{"formula": "akimotoite (MgO3Si)", "sg": "R-3", "xc": "PBE0@PBE", "theoretical bandgap [eV]": 8.7, "expt.": "MgO3Si (enstatite, Pbca): band gap 8.8 eV (300 K, normal-incidence specular reflectance)"}
{"formula": "C", "sg": "R-3m", "case": "at 3 GPa", "xc": "rev-vdW-DF2", "remark": "doubtful: the cell's symmetry or starting geometry may have kept it from a lower structure", "single-crystal elastic constant C44 [GPa]": -311.2}
{"formula": "tetragonal GeHfSiZr", "sg": "P4/mmm", "xc": "AM05", "near-Fermi-level density of states (DOS, window half-width ≈ 0.2 eV) [states/eV per atom]": 0.244, "Fermi velocity averaged over the Fermi surface [10⁵ m/s]": 4.083}
{"formula": "tetragonal ClHK2", "sg": "P4/mmm", "xc": "LDA", "compression modulus [GPa]": 21}
{"formula": "rock-salt LaS", "case": "at a pressure of 1 GPa", "xc": "PBE+D3", "near-Fermi-level density of states (DOS, window half-width ≈ 0.2 eV) [states/eV per atom]": 0.550, "Fermi velocity averaged over the Fermi surface [10⁵ m/s]": 7.185, "polarization-averaged intraband plasma energy [eV]": 5.864, "⟨ρλ⟩ (orientational average) [10⁻¹⁶ Ω m²]": 10.97}
{"formula": "ZrTaN2", "sg": "P-6m2", "xc": "r²SCAN", "frequency of the lowest Γ-point optical mode (negative values denote imaginary frequencies) [1/cm]": 136.8, "phonon resistivity ρph perpendicular to c at room temperature [micro-ohm cm]": 39.80, "phonon resistivity ρph parallel to c at room temperature [micro-ohm cm]": 17.60, "electron-phonon mass enhancement parameter λ": 0.516, "electron mean free path at room temperature [nm]": 5.419}
{"formula": "Rb", "sg": "I4/mmm", "xc": "PET-OMat-S (machine-learned potential)", "remark": "doubtful", "volume per atom [Å^3/atom]": 90, "expt.": "Rb (Im-3m): volume 88.56 Å³/atom (90 K, diffraction)"}
{"formula": "Ga2PSb", "sg": "P3m1", "xc": "rSCAN", "near-Fermi-level density of states (DOS, window half-width ≈ 0.2 eV) [states/eV per atom]": 0.026}
{"formula": "beta-CSi", "case": "+4.5% biaxial strain in (110), no Poisson relaxation", "xc": "GFN1-xTB (tight binding)", "direction-averaged hole mass mh (harmonic mean) [m₀]": 0.750, "strain energy [meV per atom]": 66.26, "average of the two in-plane principal stresses (tension taken as positive) [GPa]": 19.02, "expt.": "unstrained CSi (3C, F-43m): hole mass 0.45 m_e"}
{"formula": "hexagonal AlCNb2", "sg": "P6_3/mmc", "case": "lattice fixed to that of V2AlC", "xc": "PBEsol", "ρ(300 K) [micro-ohm cm]": 8, "expt.": "unstrained AlCNb2 (211 MAX phase, P63/mmc): resistivity 39 μΩ cm (300 K)"}
{"formula": "wurtzite BeO", "sg": "P6_3mc", "xc": "r²SCAN", "theoretical minimum direct energy gap [eV]": 8.528, "expt.": "band gap 10.6 eV"}
{"formula": "Ti2AlC MAX phase", "sg": "P63/mmc", "case": "+3% biaxial strain in the (0001) plane", "xc": "PBE", "volume per atom [Å^3/atom]": 15}